{"formula": "LaAgO₂ (lanthanum silver oxide)", "sg": "#166", "case": "on the lattice of LuAgO2", "xc": "DFT-PBEsol", "average electron effective mass [m₀]": 0.48}
{"formula": "As2 Nb3 P2 Ta1", "sg": "#25", "case": "-2.4% biaxial strain in the (001) plane", "xc": "DFT-PBEsol", "E(ε) − E(0) [meV atom⁻¹]": 22.38, "⟨σ∥⟩ (tension positive) [GPa]": -9.031}
{"formula": "orthorhombic dicalcium germanide", "case": "-1% biaxial strain in the (001) plane", "observed": "Ca2Ge (Pnma): a = 7.734, b = 4.834, c = 9.069 Å (diffraction, on the paper's own axes)", "xc": "DFT-r2SCAN", "cell parameter a [angstrom]": 7.581, "unit-cell parameter b [angstrom]": 4.792, "length of lattice vector c [angstrom]": 9.085, "mass per unit volume [g/cm3]": 3.075, "avg. NN distance rNN [angstrom]": 3.031, "shortest Ge–neighbor distance in the first coordination shell [angstrom]": 2.987}
{"formula": "Sc₂Ti₂O₇ (scandium titanium oxide)", "sg": "#12", "xc": "DFT-PBEsol", "wavenumber of the lowest-lying optical phonon at the Brillouin zone centre (negative if imaginary) [1/cm]": 95.78, "average high-frequency dielectric constant": 4.673, "polarization-averaged long-wavelength refractive index": 2.162}